{"formula": "Sc3Te4", "sg": "I4/mmm, tetragonal", "xc": "DFT-r2SCAN", "net moment [μB/atom]": 0.00}
{"formula": "K2PtO2", "sg": "Immm, orthorhombic", "xc": "phonons at Γ and the response to a field (r2SCAN+rVV10)", "static permittivity, as AMSET was given it": 7.7, "polar phonon's effective energy [meV]": 34}
{"formula": "Y4N3", "sg": "R-3m, rhombohedral", "xc": "DFT-r2SCAN", "volume [Å³/atom]": 17.4}
{"formula": "MgZn2BeO4", "sg": "Pmn21, orthorhombic", "case": "temperature: 300", "xc": "DFT-HSE06", "lattice thermal conductivity along c at 300 K by the Boltzmann equation in HSE06 [W/(m K)]": 23.13}
{"formula": "CaBi2Te4", "sg": "C2/m", "case": "temperature: 300, mass of: Bi, mass: 45.0", "xc": "Boltzmann equation in PET-MAD, on a structure that the potential relaxed and DFT didn't, with Bi's mass set to 45", "mean lattice thermal conductivity at 300 K by the Boltzmann equation in a learned potential, with one element's mass changed [W/(m K)]": 2.14, "lattice thermal conductivity in its best direction at 300 K by the Boltzmann equation in a learned potential, with one element's mass changed [W/(m K)]": 3.02, "lattice thermal conductivity in its worst direction at 300 K by the Boltzmann equation in a learned potential, with one element's mass changed [W/(m K)]": 1.30, "ratio of the best direction's lattice thermal conductivity to the worst's at 300 K by the Boltzmann equation in a learned potential, with one element's mass changed": 2.32, "mean lattice thermal conductivity with one isotope of each element at 300 K by the Boltzmann equation in a learned potential, with one element's mass changed [W/(m K)]": 2.15, "mean width of the phonons, as a share of their frequency, at 300 K by the Boltzmann equation in a learned potential, with one element's mass changed [%]": 2.68}
{"formula": "Sc3AlO", "sg": "Pm-3m, cubic", "xc": "r2SCAN, with independent particles", "film's extinction coefficient k at 365 nm": 2.21, "film's refractive index n at 365 nm": 1.78}
{"formula": "tetragonal garnet calcium metagermanate", "experiment": "CaGeO3 (Pnma): volume = 10.32 Å³/atom (diffraction)", "xc": "DFT-r2SCAN", "volume [Å³/atom]": 12.1}
{"formula": "MgPtAu2O4", "sg": "C2/m, monoclinic", "xc": "DFT-HSE06", "net moment [μB/atom]": 0.00}
{"formula": "Ta2Se", "sg": "P4/nmm, tetragonal", "experiment": "volume = 18.67 Å³/atom (diffraction)", "xc": "rev-vdW-DF2", "volume [Å³/atom]": 18.9}
{"formula": "Ga3AsTeSe2", "sg": "Cm, monoclinic", "case": "(10-1) facet", "xc": "r2SCAN+rVV10", "surface energy [J/m2]": 0.60}
{"formula": "magnesium tetraphosphide (MgP4)", "sg": "P21/c, monoclinic", "xc": "DFT-r2SCAN", "net moment [μB/atom]": 0.00}
{"formula": "Ni8Ru", "sg": "I4/mmm, tetragonal", "xc": "DFT (LDA)", "bulk modulus [GPa]": 262}
{"formula": "Ca2PtN2", "sg": "Immm, orthorhombic", "xc": "DFT-r2SCAN", "volume [Å³/atom]": 15.0}
{"formula": "Cu2BeSnTe4", "sg": "I-4, tetragonal", "xc": "DFT-HSE06", "theoretical least direct gap [eV]": 0.96}
{"formula": "Cu3In2GaTe6", "sg": "C2, monoclinic", "xc": "DFT-HSE06", "volume [Å³/atom]": 29.6}
{"formula": "β-K2SO4-type barium orthosilicate", "xc": "DFT-r2SCAN", "shear modulus [GPa]": 38, "Young's modulus [GPa]": 98}
{"formula": "SrLaZnRuO6", "sg": "Pc, monoclinic", "case": "(010) facet", "xc": "DFT-r2SCAN", "ionization energy [eV]": 5.21}
{"formula": "TlBiO3", "sg": "R3c, rhombohedral", "xc": "r2SCANh, of the electrons alone, at long wavelengths", "birefringence": 0.144, "refractive index": 2.412}
{"formula": "SmPtGa", "sg": "Pnma", "xc": "DFT-PBEsol", "logarithmic mean energy of the phonons that couple [meV]": 9.5, "London penetration depth without defects [nm]": 63, "coherence length without defects [nm]": 514, "product of λ and the phonons' mean square energy [meV²]": 73}
{"formula": "Sc4TaRu5", "sg": "P4/mmm, tetragonal", "case": "(001) facet", "xc": "DFT-r2SCAN", "surface energy [J/m2]": 2.18}
{"formula": "orthorhombic platinum monogermanide", "xc": "DFT-r2SCAN", "rise of the highest Raman-active line for 1% of linear compression [cm⁻¹]": 9.36}
{"formula": "Pd6AuTe", "sg": "Fm-3m, cubic", "xc": "r2SCAN, intrinsic part, bands filled at 300 K", "spin Hall conductivity in r2SCAN with the spin along its own flow [ħ/e S/cm]": 0, "spin Hall conductivity in r2SCAN [ħ/e S/cm]": 370}
{"formula": "magnesium peroxide (MgO2)", "sg": "Pa-3, cubic", "xc": "DFT-r2SCAN", "electronic permittivity": 2.85, "lowest optical vibration at Γ [cm⁻¹]": 227, "highest vibration at Γ, with the longitudinal shift [cm⁻¹]": 909, "mean frequency of the polar vibrations [cm⁻¹]": 370}
{"formula": "ZnSiAsP", "sg": "Cc, monoclinic", "case": "carriers: electrons", "xc": "full matrix elements in PBEsol, on HSE06's bands", "electron mobility from full matrix elements [cm²/(V s)]": 630}